Simulation summary

At the r²SCAN level, SrAl2ThO6 in Fm-3m shows a volume of 10.6 Å^3/atom.
According to r²SCAN, the (100) surface of Th3Au4Sn4 in I-42m has a work function of 3.75 eV.
At the HSE06 level, triclinic EuGe15SiTe31 in P1 shows a theoretical E_gap of 0.69 eV.
According to r²SCAN+rVV10, with faces that a learned potential relaxed and DFT didn't, rhombohedral Mg3In2Cl8 in R-3m has a 5 nm particle formation energy from slabs optimized with a machine learning potential rather than DFT of -1.774 eV/atom.
At the r²SCAN level, rhombohedral MgHf(BO3)2(01-12) surface in R-3 shows a surface energy of 0.95 J m⁻².
At the r²SCAN level, rhombohedral Li8InO6 in R-3 shows a net spin moment of 0.07 Bohr magnetons per atom.
At the r²SCAN level, monoclinic Si3O3N2(310) surface in Cc (remark: may be polar) shows a surface energy of 2.29 J m⁻².
According to r²SCAN+rVV10, RbK2Rh9In3Sn8 in P-6m2 has a volumetric mass density of 7.08 g/cm³, a decomposition energy (negative if stable) of 67 meV/atom, an E_coh of 4.35 eV/atom and a DOS(E_F) of 0.76 per eV per atom.
At the r²SCAN level, Ac6MoO12 in R-3 shows a Wulff-averaged surface energy of 0.61 J m⁻², a percentage area of the main crystallographic form in the equilibrium habit of 68 %, a Wulff shape flatness of 1, a Wulff shape elongation of 1.13, a degree of sphericity of the equilibrium crystal habit of 0.88 and a formation energy E_f of 5 nm NPs of -3.272 eV/atom.
At the HSE06 level, orthorhombic Mg3In2AlP3Se2S in Pmc21 shows a theoretical minimum direct energy gap of 2.55 eV.
According to r²SCAN, trigonal NiPt2P6 in P-3 has a formation energy of -0.65 eV/atom.
At the r²SCAN level, 2H-BaMnO3 in P63/mmc shows a maximum local magnetic moment of 2.39 μB, a μ_0M_s of 0.00 T and a ferromagnetic stabilization energy relative to the lowest competing magnetic order of -160 meV per magnetic atom. In experiments on it, the ordered moment is 1.31 μB (for Mn, 1.7 K, neutron powder diffraction).